Task: estimate the GGA-PBE result for Na3BiO4 [P2/c].
Answer: average distance between Bi and its 6 nearest neighbours 2.176 angstrom

Task: estimate the r2SCAN+D3(BJ)-ATM result for ordered AcOBr0.5Cl0.5 [P4mm].
Answer: mean clamped-ion dielectric constant 3.905, orientationally averaged refractive index in the long-wavelength limit 1.976 and ne − no -0.038

Q: What does GGA-PBEsol give for iron(III) tellurate [P42/mnm]?
A: The lattice constant a is 4.429 angstrom, the c-axis lattice parameter is 8.976 angstrom, the density ρ is 6.324 g/cm3, the mean nearest-neighbor separation is 1.896 angstrom and the average distance between Te and its 6 nearest neighbours is 1.998 angstrom.
Experimentally, it has a = 4.601, c = 9.081 Å (powder, diffraction).

Task: estimate the r2SCAN+rVV10 result for the (11-20) facet of PbSnSSe [R3m] (film thickness 4.3 Å).
Answer: IP 4.93 eV

Q: What does HSE06@PBE give for an ultrathin sheet of ordered GeS0.5Se0.5 [P21/m] (4-layer stack)?
A: The electron affinity χ is 3.37 eV.

Q: What does GGA-PBEsol give for the (111) facet of L12 MgAg3 [Pm-3m] (film thickness 9.4 Å) (remark: doubtful)?
A: The work function Φ is 4.39 eV.

Q: What does revPBE+D3 give for the (010) facet of ordered Ga0.5Al0.5N [Cm] (film thickness 7.9 Å) (remark: doubtful: it includes the strain energy of another functional's geometry)?
A: The surface energy γ is 2.41 J m⁻².

Task: estimate the r²SCAN result for a neutral copper self-interstitial (Cu_i) in Pt2CuAl6 intermetallic [P-3m1] (calculated in a cell of 36 atoms).
Answer: maximum host-atom displacement 0.082 angstrom

Q: What does rev-vdW-DF2 give for a neutral S-on-Se antisite (site 1 of 2) in WSeS [C2/m] (24-atom cell, from the pure elements) (remark: doubtful: it includes the strain energy of another functional's geometry)?
A: The energy of formation is -0.64 eV.

Task: estimate the r²SCAN result for a neutral germanium monovacancy (V_Ge) in ordered Ge0.25Si0.75 [R-3] (calculated in a cell of 32 atoms).
Answer: density of electronic states g(E) within roughly 0.4 eV on either side of the Fermi level 0.179 states/eV per atom

Task: estimate the RPBE result for the (010) facet of iron nickel boride FeNiB2 [Amm2] (film thickness 4.3 Å).
Answer: net magnetization 0.42 Bohr magnetons per atom

Q: What does SevenNet-l3i5 (machine-learned potential) give for Ta3Nb3HgSn intermetallic [R3]?
A: The volume is 18.9 Å³/atom.

Task: estimate the GGA-PBEsol result for the (100) facet of ordered Sn0.25Si0.75 [Pmn21] (hydrogen-terminated film, 8.1 Å thick).
Answer: theoretical lowest direct bandgap 1.065 eV

Q: What does GGA-PBEsol give for a neutral carbon self-interstitial (C_i) in Hf2NbCN2 [P3m1] (calculated in a cell of 24 atoms)?
A: The density of electronic states g(E) within roughly 0.4 eV on either side of the Fermi level is 0.282 states/eV per atom.

Task: estimate the MACE-MPA-0 (machine-learned potential) result for CsRbKScH6 [F-43m].
Answer: volume 19.9 Å³/atom

Q: What does optB88-vdW give for the (111) surface of δ-TiH2 [Fm-3m] (5.1 Å film)?
A: The surface energy γ is 1.47 J m⁻².

Q: What does GGA-PBE give for beta-Sn3N4 [P63/m]?
A: The lattice constant a is 8.941 angstrom, the c-axis lattice parameter is 3.470 angstrom, the density ρ is 5.698 g/cm3, the mean nearest-neighbor separation is 2.052 angstrom and the min. internuclear distance is 2.049 angstrom.
Measurements on Sn3N4 (γ, spinel, Fd-3m) find a density of 7.42 g/cm³.

Task: estimate the AM05 result for In5GaSb3As3 [Cm].
Answer: theoretical E_gap 0.00 eV

Q: What does GGA-PBEsol give for a (111) surface slab of Al3Ag intermetallic (approximately 9 Å thick, with Sn on the outermost Ag sites)?
A: The theoretical E_gap is 0.00 eV.

Q: What does optB88-vdW give for substitutional lead on the niobium site (Pb_Nb) in tantalum niobium carbide TaNb2C3 [P-3m1] (on 1 of 8 sublattice sites) (remark: doubtful: it includes the strain energy of another functional's geometry)?
A: The substitutional energy is 7.68 eV.

Q: What does GGA-PBE give for AlBNP [P3m1]?
A: The volume is 11.6 Å³/atom.

Q: What does SevenNet-0 (machine-learned potential) give for the (10-10) facet of Sc2Pb intermetallic [P63/mmc] (film thickness 13.3 Å)?
A: The surface energy γ is 1.05 J m⁻².

Task: estimate the r2SCAN+D3(BJ) result for a neutral W vacancy in WTiMoS6 [P3m1] (36-atom cell).
Answer: density of electronic states g(E) within roughly 0.4 eV on either side of the Fermi level 0.356 states/eV per atom

Q: What does GGA-PBEsol give for substitutional antimony on the tellurium site (Sb_Te) in ordered ZnSe0.5Te0.5 [P-4m2] (with 25% antimony)?
A: The lattice constant a is 4.068 angstrom, the c-axis lattice parameter is 6.021 angstrom, the average distance from the dopant site to its 4 nearest neighbors is 2.566 angstrom and the change in cell volume per atom is -0.402 %.

Task: estimate the LDA result for Ga3AsSb2 [I-4m2].
Answer: volume 25.8 Å³/atom

Task: estimate the LDA result for the (010) surface of MoPt2-type VPt2 [Immm] (3.8 Å film).
Answer: work function Φ 5.86 eV

Q: What does RPBE give for PdNi intermetallic [R-3m]?
A: The density of electronic states g(E) within roughly 0.4 eV on either side of the Fermi level is 1.523 states/eV per atom, the electron spin polarization in an energy window around EF is -68.68 % and the largest on-site spin moment is 0.892 Bohr magnetons.

Q: What does GGA-PBEsol give for Pr [P63/mmc]?
A: The lattice constant a is 3.106 angstrom, the c-axis lattice parameter is 5.475 angstrom, the density ρ is 10.23 g/cm3, the mean nearest-neighbor separation is 3.106 angstrom and the min. internuclear distance is 3.106 angstrom.
In experiments on Pr (hexagonal ABAC, P63/mmc), the density is 6.78 g/cm³ (298 K).

Q: What does GGA-PBEsol give for a (001) film of Co2CuAl (about 8 Å thick (on the ordered crystal's own axes))?
A: The density of electronic states g(E) within roughly 0.2 eV on either side of the Fermi level is 1.037 states/eV per atom, the electron spin polarization in an energy window around EF is -48.81 % and the largest on-site spin moment is 1.381 Bohr magnetons.

Task: estimate the r²SCAN result for In2GaAlP3Sb [Pmm2].
Answer: lattice constant a 4.142 angstrom, lattice constant b 4.110 angstrom, c-axis lattice parameter 11.72 angstrom, density ρ 4.503 g/cm3, mean nearest-neighbor separation 2.475 angstrom and average distance between Ga and its 4 nearest neighbours 2.514 angstrom

Q: What does rev-vdW-DF2 give for orthorhombic stannous selenide [Pnma]?
A: The volume is 27.3 Å³/atom.
In the lab, SnSe (Fm-3m) shows a volume of 27.27 Å³/atom (diffraction).

Task: estimate the GGA-PBEsol result for the (010) facet of platinum palladium silicide PtPdSi2 [P21/m] (film thickness 5.3 Å).
Answer: density of electronic states g(E) within roughly 0.2 eV on either side of the Fermi level 0.422 states/eV per atom